Simulation summary

monoclinic Pt2WSe4STe (space group Cm) / SCAN / computed Eg 0.00 eV
ZrPt6Cu (space group P4/mmm), at 4 GPa / HSE06 / computed Eg 0.00 eV
hexagonal BaAs (space group P-6m2) / r2SCAN / computed Eg 0.51 eV
orthorhombic Ga2BN3 (space group Imm2), at 5 GPa / PBEsol / computed Eg 2.86 eV
monoclinic Bi2NiFeZr4 (space group Pm) / HSE06 / computed Eg 0.00 eV
cubic AlTaK2O6 (space group Fm-3m) / WC / computed Eg 0.00 eV
half-Heusler PtTiGe (space group F-43m), [001]–[110] shear strain: +2.4% / DD-r2SCANH / computed Eg 1.33 eV
triclinic Ge8H26Al2N4 (space group P-1) / HSE06 / computed Eg 4.66 eV
triclinic VNb3O10 (space group P1), (001) plane strained biaxially by -0.8% / HSE06 / computed Eg 3.41 eV
monoclinic C2H8MgN2O4Te2 (space group P21/c), at 8 GPa / DD-RSH-CAM / computed Eg 3.91 eV
CsRbK2Pt2Te4 (space group C2), +1% biaxial strain in the (010) plane / HSE06 / computed Eg 1.64 eV
1T-niobium(IV) selenide (space group P-3m1), under uniaxial strain of +2.4% in the [1-100] direction, other dimensions fixed / MS-PBEl / computed Eg 0.00 eV; vs lab value: unstrained NbSe2 (P63/mmc): band gap 0 eV (a metal, no gap)
monoclinic ZnSnPb2S4 (space group Pm), at 2 GPa / MS0 / computed Eg 1.20 eV
monoclinic C2H12F6N6Ti (space group C2/m) / v2-sregTM / computed Eg 3.05 eV
trigonal Zn4Hg3CdSe8 (space group P3m1), (10-10) plane strained biaxially by +1.6% / HSE06 / computed Eg 0.57 eV
orthorhombic Al4NiPtAgIr (space group Pmmm) / HSE06 / computed Eg 0.00 eV
monoclinic C7H4BrNSe (space group P21) / DD-r2SCANH / computed Eg 4.37 eV
MgZnIn4Se8 (space group R3m) / r2SCAN50 / computed Eg 3.24 eV
orthorhombic molybdenum mononitride (MoN) (space group Pnma), under uniaxial strain of -0.8% in the [001] direction / AM05 / computed Eg 0.00 eV; vs lab value: unstrained MoN (P63mc): band gap 0 eV (a metal, no gap)
trigonal Mg2PbSnSe2Te2 (space group P3m1), (0001) plane strained biaxially by -3% / HSE06 / computed Eg 1.31 eV
tetragonal In2AsSb (space group P4/nmm), geometry optimized from Pmmn / TPSS / computed Eg 0.00 eV; vs lab value: InAs0.50Sb0.50 (alloy, zinc blende, F-43m): band gap 0.11 eV (film, 5 K, magneto-infrared transmission)
trigonal Rh8HfIn3 (space group P3m1) / LDA / computed Eg 0.00 eV
cubic Al12Mn (space group Im-3), (001) plane strained biaxially by -0.75% / vdW-DF / computed Eg 0.00 eV
orthorhombic Pb2MgCaP4 (space group Aem2) / AM05 / computed Eg 0.00 eV